Calculated properties

Crystal; Symmetry; System; experiment; Method; Remark; Result
L1₂-ordered AgPt3; -; -1.5% axial strain in the [001] direction; unstrained AgPt3 (Pm-3m): volume 14.83 Å³/atom (diffraction); r2SCAN; -; volume 15.6 Å³/atom
Te2V2O9; Fdd2; biaxial ε∥ = +1%, (001) plane; Te2V2O9 (Fdd2): a = 6.794, b = 28.01, c = 7.218 Å (diffraction, on the paper's own axes); PBE; -; "lattice constant a 7.053 Å; lattice constant b 29.34 Å; lattice constant c 7.191 Å; density 4.474 g/cm³; mean distance to the nearest neighbour 1.790 Å; shortest distance from V to its first shell of neighbours 1.622 Å"
Sn2PbSi; P3m1; on the lattice of Sn2GeSi; -; PBE; -; density of states within about 0.2 eV of the Fermi level 0.154 states/eV per atom
Cd2SSe; P3m1; -4.5% biaxial strain in (0001), no Poisson relaxation; -; HSE06@PBE; -; calculated band gap 1.70 eV
Cd7S5Se2; R3m; -4.5% biaxial strain in (0001), no Poisson relaxation; -; MACE-MPA-0 (machine-learned potential); -; "energy relative to the unstrained cell 41.30 meV/atom; mean in-plane stress, positive in tension -5.892 GPa"
L10 MnNi; P4/mmm; external pressure of 6 GPa; MnNi (P4/mmm) at ambient pressure: a = 2.61, c = 3.49 Å (diffraction); PBE; doubtful: the run may have ended in a false, metastable or unconverged electronic or spin state; "lattice constant a 2.505 Å; lattice constant c 3.579 Å; density 8.405 g/cm³; mean distance to the nearest neighbour 2.505 Å; shortest distance from Mn to its first shell of neighbours 2.505 Å; longest distance from Mn to its first shell of neighbours 2.518 Å"
tin(IV) chloride; P2/c; biaxial ε∥ = +0.8%, (001) plane; -; PBE+D3(BJ); doubtful; hole mass (harmonic mean over directions) 2.301 m_e
Mn3Fe3Ga2; C2/m; +1.6% biaxial strain in the (010) plane; -; PBEsol; -; magnetic moment 1.23 μB/atom